Within PBEsol, the Ti2InN(11-20) surface (R3m) (9.1 Å thick film) is found to have a DOS within ~0.2 eV of EF of 0.612 states/eV per atom.
Within HSE06, a substitutional Mg impurity at the vanadium site (Mg_V) in α-V2O5 (Pmmn) (x_Mg = 12.5%) (remark: doubtful: the cell's symmetry or starting geometry may have kept it from a lower structure) is found to have a calculated largest eigenvalue gap in the neighborhood of the Fermi level of 1.135 eV, a calculated energy of the lowest unoccupied state relative to the highest occupied state of 0.699 eV, a total spin magnetic moment of the cell of 1 μ_B and a max. atomic spin moment ms of 1.272 μ_B. Experiment gives undoped V2O5 (orthorhombic layered (Pmmn)) an optical gap of 2.3 eV (single crystal, 300 K, transmission EELS).
A substitutional Ir impurity at the In site (Ir_In) in wurtzite InSb (x_Ir = 25%) was studied in r2SCAN, where its unit-cell edge length a equals 4.518 Å, its c-axis lattice parameter equals 7.303 Å, its doped-site bond distance d_avg, averaged over the 4 nearest neighbours equals 2.606 Å and its volume change per atom equals -8.341 %.
Within HSE06, a substitutional Zn impurity at the Ca site (Zn_Ca) in Ca2SnO4 (Pbam) (1/8 substitution) is found to have a calculated largest eigenvalue gap in the neighborhood of the Fermi level of 4.201 eV and a calculated energy of the lowest unoccupied state relative to the highest occupied state of 4.201 eV. When undoped Ca2SnO4 (Pbam) is measured, the band gap is 5.05 eV.
Within r2SCAN, the CaY2O2(1 0 0) surface (I4/mmm) (5.8 Å thick film) (remark: doubtful) is found to have a DOS within ~0.2 eV of EF of 0.483 states/eV per atom.
the MgAl2GeN4(1 0 0) surface (I-42m) (11.3 Å thick film) was studied in r2SCAN-L, where its ionization potential (IP) equals 5.97 eV.
Within r2SCAN-L, a substitutional Ga impurity at the Si site (Ga_Si) (site 1 of 2) in Ta2MoSi2C5 (P3m1) (1/8 substitution) is found to have a DOS within ~0.4 eV of EF of 0.410 states/eV per atom.
The neutral Ti vacancy (V_Ti) in Ti2Ir3Pt3 (Pmmm) (32-atom cell, chemical potentials of the pure elements) was studied in HSE06 (remark: doubtful: it includes the strain energy of another functional's geometry), where its formation enthalpy equals 5.01 eV.